- rhombohedral LuAl3O6 (No. 146): SevenNet-l3i5 (machine-learned potential) E_form -3.12 eV atom⁻¹
- tetragonal MnFe4B2P (No. 140), ε_biax = -4.5% in the (100) plane, all other strains zero: DFT-LDA net spin moment 0.41 μB/atom; vs experimental value: unstrained MnFe4B2P (alloy, tetragonal Cr5B3 type, I4/mcm): saturation moment per atom 0.9387 μB (5 K, SQUID magnetometry)
- GeBi2S2Te2, freestanding sheet, biaxial in-plane strain ε = +0.5%: RPBE (remark: doubtful) electron affinity χ 5.09 eV
- tetragonal ZrNi (No. 129), under 7.5 GPa: GGA-PBE volume 15.6 Å³ per atom; vs experimental value: ZrNi (Cmcm) at ambient pressure: volume 16.65 Å³/atom (diffraction)
- MoSTe (P-3m1), +0.8% biaxial strain in the (0001) plane: PBE+D3(BJ) strain along the (0001) plane normal -0.309 %
- tetragonal Fe3Co (No. 123): r²SCAN (remark: doubtful: it includes the strain energy of another functional's geometry) E_form -0.13 eV atom⁻¹
- rhombohedral sodium hexafluoroarsenate: PBE+D4 volume 12.8 Å³ per atom
- orthorhombic KScHf2O6 (No. 25): MACE-MPA-0 (machine-learned potential) (remark: without LO-TO splitting) highest optical phonon frequency at Γ 726 1/cm
- WMo2ReS8, freestanding sheet: RPBE work function φ 4.22 eV
- B2 TiZn, biaxially strained by -0.8% in the (001) plane: GGA-PBEsol lowest zone-center optical phonon frequency (negative if imaginary) 236.5 1/cm
- cubic Mo6PtAl (No. 200): PW91 electronic DOS in a window of about ±0.2 eV centered on the Fermi energy 0.536 states/eV per atom
- VNbCN (R3m): GGA-PBE electronic DOS in a window of about ±0.2 eV centered on the Fermi energy 0.441 states/eV per atom, mean magnitude of the group velocity on the Fermi surface 4.476 10⁵ m/s